crystal  space group  functional  V/N [Å^3/atom]  measured
GaSnNO4  P21, no. 4  r2SCAN+rVV10  12.4  -
La2NiMnO6  C2  r2SCAN+U  12.0  -
Ba8Ta7O24  P3m1  DFT (r2SCAN)  14.4  -
InMoN2  P63/mmc, no. 194  DFT (r2SCAN)  11.9  -
Cu2TaAl  C2/m, no. 12  DFT (r2SCAN)  13.8  -
GaTi3O6  P-1, no. 2  r2SCAN+U  12.0  -
W4Zn3  C2/m, no. 12  DFT (r2SCAN)  15.4  -
CuBi3  P-3, no. 147  r2SCAN+rVV10  29.3  -
Zr3MoN5  P21/m, no. 11  r2SCAN+rVV10  12.5  -
Cs3Na2Tl4Sn2  Immm, no. 71  DFT (r2SCAN)  37.2  -
cobalt pyroarsenate (Co2As2O7)  P1, no. 1  r2SCAN+U  12.1  Co2As2O7 (P-1): volume = 11.81 Å³/atom (295 K, diffraction)
Fr2KSb  Pmn21, no. 31  r2SCAN+rVV10  45.9  -